Computed values

Al4HfZrO10 (Amm2) by MACE-MPA-0 (machine-learned potential) => bulk modulus 160 GPa
monoclinic Li2CO3 by DFT-PBE => lattice constant a 8.373 Å, lattice constant b 5.016 Å, lattice constant c 6.320 Å, density 2.025 g/cm³, mean distance to the nearest neighbour 1.500 Å, β of the conventional cell 114.1 °; vs measured: a = 8.345, b = 4.975, c = 6.16 Å (4 K, neutron powder diffraction, on the paper's own axes), density 2.111 g/cm³ (298 K)
SnPtS4 (C2/m), sheet, 1 layer by PBE+D3(BJ) => cleavage energy 0.35 J/m²
GaTe (P-3m1, no. 164), point defect Cd_Ga, sublattice concentration 1/18 by SevenNet-l3i5 (machine-learned potential) => substitution energy -0.25 eV
chalcopyrite-type NaPN2 by DFT-PBEsol => lattice constant a 4.966 Å, lattice constant c 7.011 Å; vs measured: a = 4.972, c = 6.976 Å (diffraction)
In2PSb(11-20) surface (P3m1, no. 156), 4.3 Å thick by DFT (LDA) => surface energy 0.45 J/m²
ScAlN2 (P3m1, no. 156), point defect C_N (next to 3 Al and 1 Sc), sublattice concentration 1/18 by DFT-PBEsol => lattice constant a 3.351 Å, lattice constant c 5.071 Å, mean distance from the doped site to its 4 nearest neighbours 2.085 Å, change in volume per atom 0.546 %
CdSnS3 (R32, no. 155), point defect Bi_Sn, sublattice concentration 1/6 by MACE-MPA-0 (machine-learned potential) => substitution energy 0.50 eV
C15 ScAl2, point defect Hf_Sc, 12.5% Hf substitution by r2SCAN+D3(BJ) => density of states within about 0.4 eV of the Fermi level 0.458 states/eV per atom
GeSiC(010) surface (C2/m, no. 12), 3.4 Å thick by DFT-PBE (remark: doubtful) => density of states within about 0.2 eV of the Fermi level 0.178 states/eV per atom
CdZnS2 (P3m1, no. 156) by HSE06+D3(BJ) => computed band gap 2.59 eV
L12 HfIr3(111) surface, 6.8 Å thick by DFT-PBE => work function 4.98 eV
Ba2AlTaO6 (P4/mmm, no. 123), point defect V_Ta⁰, supercell size: 40 atoms by DFT (LDA) => net spin moment of the cell 5 μB, largest spin moment on one atom 0.466 μB
Ag2In5, (001) film, about 7 Å thick ({210} on the underlying cubic axes), with Au for the outermost In by DFT-PBEsol => mean distance to the nearest neighbour 2.726 Å, height between the outermost atoms 4.898 Å, distance from a replaced site to the nearest atom of the rest of the film 2.682 Å
Ga4AlAs5(100) surface (I-4, no. 82), 9.1 Å thick by PET-MAD-S 1.6+D3(BJ) (machine-learned potential) => surface energy 1.28 J/m²
Ga2AlAs3 (P3m1), (11-20) surface, 8.1 Å film by PET-OMat-S (machine-learned potential) => surface energy 0.60 J/m²